DFT results

With DFT (r2SCAN), we obtain for RuIr5Ta2Ge4 in I4/mmm (+2.4% (001) biaxial strain) a cell length a of 4.209 Å, a c-axis length of 20.28 Å, a ρ of 15.85 g/cm^3, an average nearest-neighbour interatomic distance of 2.635 Å, a shortest Ir–X distance (X in the first shell) of 2.568 Å and a largest Ir–ligand distance in the first coordination shell of 3.062 Å.

With DFT (r2SCAN), we obtain for Ti2WZr2C5 in R-3m a cell length a of 3.172 Å, a c-axis length of 77.75 Å, a ρ of 7.678 g/cm^3 and an average nearest-neighbour interatomic distance of 2.219 Å.

Calculations on NiMo5 in C2/m with DFT (r2SCAN) yield a cell length a of 9.087 Å, a lattice parameter b of 2.601 Å, a c-axis length of 8.613 Å, a ρ of 9.940 g/cm^3, an average nearest-neighbour interatomic distance of 2.601 Å and a lattice parameter β (conventional cell) of 117.9 °.

Calculations on SnSrCu2Se4 in I-42m (under an applied pressure of 4 GPa) with DFT (r2SCAN) yield a cell length a of 6.748 Å, a c-axis length of 8.068 Å, a ρ of 5.869 g/cm^3, an average nearest-neighbour interatomic distance of 2.556 Å, a shortest Se–X distance (X in the first shell) of 2.475 Å and a largest Se–ligand distance in the first coordination shell of 2.510 Å.

Calculations on scheelite NbLuO4 in I41/a (+1.6% (001) biaxial strain) with hybrid DFT (HSE06) yield a cell length a of 5.228 Å, a c-axis length of 10.76 Å, a ρ of 7.493 g/cm^3, an average nearest-neighbour interatomic distance of 1.947 Å, a shortest Nb–X distance (X in the first shell) of 1.868 Å and a largest Nb–ligand distance in the first coordination shell of 1.868 Å.

With DFT (r2SCAN), we obtain for Cd4PbSe2Te3 in I-4m2 a cell length a of 4.567 Å, a c-axis length of 33.36 Å, a ρ of 5.716 g/cm^3 and an average nearest-neighbour interatomic distance of 2.779 Å.

With DFT-PBEsol, we obtain for Al4Ni2CoFeIr4Zr4 in I-42m (+4.5% (001) biaxial strain) a cell length a of 6.442 Å, a c-axis length of 11.78 Å, a ρ of 10.01 g/cm^3, an average nearest-neighbour interatomic distance of 2.708 Å, a shortest Ir–X distance (X in the first shell) of 2.709 Å and a largest Ir–ligand distance in the first coordination shell of 2.719 Å.

With r2SCAN+D3(BJ), we obtain for C18H14N2O2S2 in P21/c (remark: doubtful: two programs disagree under rVV10) a cell length a of 3.863 Å. Measurements on it find a = 3.983, b = 10.6, c = 18.559 Å (single crystal, 296.2 K, single-crystal X-ray diffraction, on the paper's own axes).

With DFT-PBEsol, we obtain for Mn3N2 in I4/mmm (+2% (001) biaxial strain) (remark: not the ground state) a cell length a of 2.852 Å, a c-axis length of 11.71 Å, a ρ of 6.722 g/cm^3, an average nearest-neighbour interatomic distance of 1.877 Å, a shortest Mn–X distance (X in the first shell) of 1.848 Å and a largest Mn–ligand distance in the first coordination shell of 2.031 Å. Measurements on unstrained Mn3N2 (tetragonal, I4/mmm) find a = 2.974, c = 12.126 Å.

Calculations on Ga2CuFe in P4/mmm (under uniaxial strain of -1.2% in the [001] direction) with DFT-PBEsol yield a cell length a of 3.957 Å, a c-axis length of 3.172 Å, a ρ of 8.656 g/cm^3, an average nearest-neighbour interatomic distance of 2.536 Å, a shortest Fe–X distance (X in the first shell) of 2.536 Å and a largest Fe–ligand distance in the first coordination shell of 2.798 Å.

Calculations on Ni3PdCo3Fe7 in P4mm with DFT-PBEsol yield a cell length a of 2.582 Å, a c-axis length of 23.58 Å, a ρ of 8.982 g/cm^3 and an average nearest-neighbour interatomic distance of 2.459 Å.

With r2SCAN+rVV10, we obtain for Ge2Ga2Te5 in P-3m1 a cell length a of 4.084 Å, a c-axis length of 16.74 Å, a ρ of 6.335 g/cm^3 and an average nearest-neighbour interatomic distance of 2.815 Å.

With HSE06+D3, we obtain for C6H16Al2Cl4N2 in P-1 a cell length a of 6.746 Å, a lattice parameter b of 7.323 Å, a c-axis length of 8.081 Å, a ρ of 1.512 g/cm^3, an average nearest-neighbour interatomic distance of 1.309 Å and a shortest Cl–X distance (X in the first shell) of 2.113 Å.

With DFT-PBEsol, we obtain for CsTmS2 in R-3m (+1% biaxial strain in the (0001) plane) a cell length a of 4.064 Å, a c-axis length of 23.46 Å, a ρ of 5.432 g/cm^3, an average nearest-neighbour interatomic distance of 2.908 Å, a shortest Cs–X distance (X in the first shell) of 3.439 Å and a largest Cs–ligand distance in the first coordination shell of 3.439 Å. Experimentally, unstrained CsTmS2 (R-3m) has a = 4.022, c = 23.941 Å.

With hybrid DFT (HSE06), we obtain for ordered Cd0.125Mg0.875S0.75Se0.25 in P3m1 (+2% (0001) biaxial strain) a cell length a of 4.154 Å, a c-axis length of 26.18 Å, a ρ of 2.686 g/cm^3, an average nearest-neighbour interatomic distance of 2.480 Å, a shortest Cd–X distance (X in the first shell) of 2.547 Å and a largest Cd–ligand distance in the first coordination shell of 2.561 Å.

Calculations on ordered Pb2CdSe1.5Te1.5 in Cm with hybrid DFT (HSE06) yield a cell length a of 14.47 Å, a lattice parameter b of 4.392 Å, a c-axis length of 12.36 Å, a ρ of 7.805 g/cm^3, an average nearest-neighbour interatomic distance of 2.993 Å and a lattice parameter β (conventional cell) of 115.0 °.

With HSE06+D3, we obtain for SnHf2S2Se4 in P3m1 (under an applied pressure of 2 GPa) a cell length a of 3.681 Å, a c-axis length of 17.78 Å, a ρ of 6.811 g/cm^3, an average nearest-neighbour interatomic distance of 2.602 Å, a shortest Hf–X distance (X in the first shell) of 2.531 Å and a largest Hf–ligand distance in the first coordination shell of 2.653 Å.

Calculations on PtSn3S7Te in R3m with hybrid DFT (HSE06) yield a cell length a of 7.568 Å, a c-axis length of 17.57 Å, a ρ of 5.161 g/cm^3, an average nearest-neighbour interatomic distance of 2.489 Å, a shortest Sn–X distance (X in the first shell) of 2.560 Å and a largest Sn–ligand distance in the first coordination shell of 2.860 Å.

With r2SCAN+D3(BJ), we obtain for C12H4I4O2S4 in P-1 (under an applied pressure of 4.5 GPa) a cell length a of 6.512 Å, a lattice parameter b of 6.909 Å, a c-axis length of 9.352 Å, a ρ of 3.693 g/cm^3, an average nearest-neighbour interatomic distance of 1.421 Å and a shortest S–X distance (X in the first shell) of 1.709 Å. Experiment gives C12H4I4O2S4 (P-1) a = 7.1, b = 7.729, c = 9.751 Å (single crystal, 300 K, synchrotron single-crystal X-ray diffraction, on the paper's own axes).

With hybrid DFT (HSE06), we obtain for NaRbCsAs in P63mc (under an applied pressure of 2 GPa) a cell length a of 5.299 Å, a c-axis length of 11.31 Å, a ρ of 3.817 g/cm^3, an average nearest-neighbour interatomic distance of 3.313 Å, a shortest Rb–X distance (X in the first shell) of 3.536 Å and a largest Rb–ligand distance in the first coordination shell of 3.859 Å.

Calculations on Al6Ag2NiMo in Amm2 (under an applied pressure of 3 GPa) with DFT (r2SCAN) yield a cell length a of 4.442 Å, a lattice parameter b of 4.414 Å, a c-axis length of 14.86 Å, a ρ of 6.067 g/cm^3, an average nearest-neighbour interatomic distance of 2.576 Å and a shortest Ni–X distance (X in the first shell) of 2.442 Å.

Calculations on RhCo5Mo2 in Amm2 with DFT-PBEsol yield a cell length a of 4.083 Å, a lattice parameter b of 5.150 Å, a c-axis length of 8.828 Å, a ρ of 10.55 g/cm^3 and an average nearest-neighbour interatomic distance of 2.486 Å.

Calculations on C6H8N10O10 in P-1 (under an applied pressure of 6 GPa) with HSE06+D3 yield a cell length a of 6.318 Å, a lattice parameter b of 6.431 Å, a c-axis length of 7.610 Å, a ρ of 2.226 g/cm^3, an average nearest-neighbour interatomic distance of 1.198 Å and a shortest H–X distance (X in the first shell) of 1.016 Å. Experiment gives C6H8N10O10 (P-1) a = 6.713, b = 6.77, c = 8.138 Å (173 K, X-ray diffraction, on the paper's own axes).

With hybrid DFT (HSE06), we obtain for ordered Mg0.25Cd0.75S0.25Se0.75 in P3m1 (-4.5% (0001) biaxial strain) a cell length a of 4.079 Å, a c-axis length of 14.44 Å, a ρ of 5.032 g/cm^3, an average nearest-neighbour interatomic distance of 2.552 Å, a shortest S–X distance (X in the first shell) of 2.525 Å and a largest S–ligand distance in the first coordination shell of 2.532 Å.

With DFT (r2SCAN), we obtain for Ni4Zr2HfGe4 in Immm (under uniaxial strain of +0.5% in the [100] direction) a cell length a of 3.933 Å, a lattice parameter b of 6.465 Å, a c-axis length of 12.91 Å, a ρ of 8.969 g/cm^3, an average nearest-neighbour interatomic distance of 2.493 Å and a shortest Hf–X distance (X in the first shell) of 2.747 Å.

With DFT (r2SCAN), we obtain for Ga5InBAs7 in R3m a cell length a of 3.972 Å, a c-axis length of 68.53 Å, a ρ of 5.313 g/cm^3 and an average nearest-neighbour interatomic distance of 2.389 Å.

Calculations on CdGaCsCl6 in P312 with DFT (r2SCAN) yield a cell length a of 6.538 Å, a c-axis length of 7.799 Å, a ρ of 3.036 g/cm^3 and an average nearest-neighbour interatomic distance of 2.532 Å.

Calculations on Mn5B2 in C2/c (under uniaxial strain of +3% in the [010] direction) with DFT-PBEsol yield a cell length a of 11.14 Å, a lattice parameter b of 4.503 Å, a c-axis length of 5.169 Å, a ρ of 7.651 g/cm^3, an average nearest-neighbour interatomic distance of 2.034 Å and a shortest Mn–X distance (X in the first shell) of 2.011 Å.

With DFT-PBEsol, we obtain for Co2Pt2Ni3Al7 in P4/mmm (-2% biaxial strain in the (001) plane) a cell length a of 2.794 Å, a c-axis length of 21.89 Å, a ρ of 8.480 g/cm^3, an average nearest-neighbour interatomic distance of 2.490 Å, a shortest Co–X distance (X in the first shell) of 2.443 Å and a largest Co–ligand distance in the first coordination shell of 2.461 Å.

Calculations on Mn4V3Si in R-3m with DFT (r2SCAN) (remark: doubtful) yield a cell length a of 4.019 Å, a c-axis length of 19.89 Å, a ρ of 7.173 g/cm^3 and an average nearest-neighbour interatomic distance of 2.446 Å.

Calculations on C6N12O16 in P21/c (at 1 GPa) with HSE06+D3 yield a cell length a of 9.403 Å, a lattice parameter b of 9.380 Å, a c-axis length of 8.856 Å, a ρ of 2.150 g/cm^3, an average nearest-neighbour interatomic distance of 1.248 Å and a shortest N–X distance (X in the first shell) of 1.200 Å. Measurements on C6N12O16 (P21/c) find a = 9.667, b = 9.63, c = 9.056 Å (single crystal, 298 K, single-crystal X-ray diffraction, on the paper's own axes).

Calculations on C20H10N2 in P-1 (under an applied pressure of 1.5 GPa) with r2SCAN+D3(BJ) yield a cell length a of 3.628 Å, a lattice parameter b of 12.30 Å, a c-axis length of 13.12 Å, a ρ of 1.585 g/cm^3, an average nearest-neighbour interatomic distance of 1.170 Å and a shortest H–X distance (X in the first shell) of 1.078 Å. As measured, C20H10N2 (P-1) has a = 3.79, b = 12.861, c = 13.503 Å (100 K, X-ray diffraction, on the paper's own axes).